Sc2Se3 (space group R-3m, rhombohedral)
functional: HSE06+D3
a-axis lattice constant: 3.856 angstrom
cell parameter along the c axis: 28.57 angstrom
density ρ: 4.426 g/cc
average nearest-neighbor distance ⟨dNN⟩: 2.645 angstrom
mean layer spacing: 9.522 angstrom
lab value: Sc2Se3 (Sc2S3 type, orthorhombic, Fddd): density = 4.55 g/cm³ (298 K)

Pt2Cu (space group P3m1, trigonal), point defect Au_Cu (next to 3 Cu and 9 Pt), 1-in-12 replacement
functional: r2SCAN
a-axis lattice constant: 5.468 angstrom
cell parameter along the c axis: 6.659 angstrom
average nearest-neighbor distance at the 12-coordinate dopant site: 2.787 angstrom
atomic volume change ΔΩ/Ω0: 1.016 %

MgZr2 (space group C2/m, monoclinic)
functional: r2SCAN
a-axis lattice constant: 5.608 angstrom
b-axis length: 3.239 angstrom
cell parameter along the c axis: 7.992 angstrom
density ρ: 4.864 g/cc
average nearest-neighbor distance ⟨dNN⟩: 3.132 angstrom
lattice parameter β (conventional cell): 103.5 degrees

FeF2 (space group Pa-3, cubic)
functional: PBEsol
a-axis lattice constant: 5.077 angstrom

YHfIr2 (space group P4/mmm)
functional: r2SCAN
a-axis lattice constant: 3.215 angstrom
cell parameter along the c axis: 7.219 angstrom

Mg4Rh2AuCu (space group R-3m, rhombohedral), point defect In_Mg (14-fold site), 1-in-16 replacement
functional: r2SCAN
a-axis lattice constant: 4.433 angstrom
cell parameter along the c axis: 21.78 angstrom
average nearest-neighbor distance at the 14-coordinate dopant site: 2.904 angstrom
atomic volume change ΔΩ/Ω0: 0.766 %

MgCd6SeTe6 (space group R3m), Zn substituting for Cd (site 4 of 6), 5.56% Zn
functional: HSE06
a-axis lattice constant: 4.570 angstrom
cell parameter along the c axis: 78.36 angstrom
average nearest-neighbor distance at the 4-coordinate dopant site: 2.681 angstrom
atomic volume change ΔΩ/Ω0: -0.974 %

KBaSb (space group P31m, trigonal), point defect Te_Sb (next to 3 Ba and 6 K), 1-in-18 replacement
functional: r2SCAN
a-axis lattice constant: 9.025 angstrom
cell parameter along the c axis: 5.228 angstrom
average nearest-neighbor distance at the 9-coordinate dopant site: 3.575 angstrom
atomic volume change ΔΩ/Ω0: -0.016 %

CaAu2 (space group Imma)
functional: r2SCAN
a-axis lattice constant: 4.622 angstrom
b-axis length: 7.076 angstrom
cell parameter along the c axis: 8.203 angstrom
lab value: a = 4.6, b = 7.085, c = 8.055 Å (diffraction, on the paper's own axes)

Hf2Zr5TaN8 (space group P1, triclinic), point defect C_N (site 8 of 8), 1-in-16 replacement
functional: r2SCAN
a-axis lattice constant: 3.155 angstrom
b-axis length: 6.314 angstrom
cell parameter along the c axis: 9.991 angstrom
average nearest-neighbor distance at the 6-coordinate dopant site: 2.281 angstrom
atomic volume change ΔΩ/Ω0: 0.506 %

La3O4At (space group P4/mmm, tetragonal), point defect Ba_La (4-fold site), 1-in-12 replacement
functional: r2SCAN
a-axis lattice constant: 4.184 angstrom
cell parameter along the c axis: 9.958 angstrom
average nearest-neighbor distance at the 4-coordinate dopant site: 2.558 angstrom
atomic volume change ΔΩ/Ω0: 1.594 %

spinel ZnGa2O4 (space group Fd-3m), As substituting for O, 1 in 16
functional: r2SCAN
a-axis lattice constant: 8.490 angstrom
average nearest-neighbor distance at the 4-coordinate dopant site: 2.349 angstrom
atomic volume change ΔΩ/Ω0: 5.941 %